Calculated properties

LDA run on orthorhombic O2Zr in Pca21, orthorhombic, biaxially strained by +2% in the (100) plane finished: calculated energy gap = 3.62 eV; vs experimental value: unstrained O2Zr (phase not stated): band gap 5.8 eV (indirect)
PBEsol run on ZrHfSi2 in P21/m finished: average nearest-neighbor distance at the 7-coordinate Hf site = 2.750 Å
PBE run on monoclinic As3Bi7 in Cm, monoclinic, biaxially strained by -1% in the (010) plane finished: largest Bi–ligand distance in the first coordination shell = 3.541 Å, out-of-plane strain normal to (010) = 0.693 %
r²SCAN run on tetragonal NiO in P42/mmc, tetragonal, uniaxial strain ∥ [100]: +1% finished: volume per atom = 9.7 Å^3/atom; vs experimental value: unstrained NiO (Fm-3m): volume 9.11 Å³/atom (diffraction)
PET-OMat-S (machine-learned potential) run on ScGaO3 in C2/m, +2.4% biaxial strain in the (010) plane finished: strain energy Es = 11.94 meV/atom, average in-plane stress (tensile positive) = 6.420 GPa
r²SCAN run on SeSnTe, sheet (remark: doubtful) finished: E_vac − EF = 5.30 eV
r²SCAN run on trigonal AlAs2In5P4 in P3m1, trigonal, biaxially strained by -1% in the (0001) plane finished: out-of-plane strain normal to (0001) = 0.501 %
CHGNet 0.3.0 (machine-learned potential) run on SiO2 in Imma, -0.8% biaxial strain in the (100) plane finished: lowest optical phonon frequency at Γ (imaginary shown as negative) = 17.34 cm⁻¹
PBEsol run on monoclinic Hf2N6Ti3V in Cm, monoclinic finished: volume per atom = 10.0 Å^3/atom
PBEsol run on SSe5Sn2Zr, sheet, at the lattice parameters of TiSn2SSe5 (remark: doubtful) finished: conduction band minimum below the vacuum level = 5.62 eV
PBE run on bcc Ta finished: bulk elastic modulus = 195 GPa; vs experimental value: bulk modulus 196.3 GPa
LDA run on tetragonal Al2BaHfO6 in P4/mmm, tetragonal (remark: doubtful: it includes the strain energy of another functional's geometry) finished: formation enthalpy = -3.23 eV/atom